DFT results

[PBEsol] ScVO4 [Cmcm]: computed minimum direct band gap = 2.998 eV; vs experimental value: ScVO4 (I41/amd): optical gap 3.49 eV (77 K, lowest band of the luminescence excitation spectrum)
[DD-RSH-CAM+SOC] Pb₄GeS₄Se [R3m], using the Pb₄SnS₄Se cell parameters: computed minimum direct band gap = 0.600 eV
[HSE06+D3(BJ)] Sn₂ZrS₃Se₃ [P3m1]: computed minimum direct band gap = 1.883 eV
[HSE06] BiCa₃BrCl₂ [P4/mmm]: computed minimum direct band gap = 2.559 eV, directionally averaged hole effective mass (harmonic mean) = 0.357 m_0
[GW (G₀W₀@PBE)] In5Ga2P5As2 [R3m], at 1 GPa: computed minimum direct band gap = 0.913 eV
[HSE06] ZnY₂GeN₄ [I-4], using the Sc₂ZnGeN₄ cell parameters: computed minimum direct band gap = 3.885 eV
[LDA] In₅ScN₆ [P-4m2]: computed minimum direct band gap = 0.289 eV
[HSE06] PbCd₃STe₃ [P3m1], using the Cd₃HgSTe₃ cell parameters: computed minimum direct band gap = 1.655 eV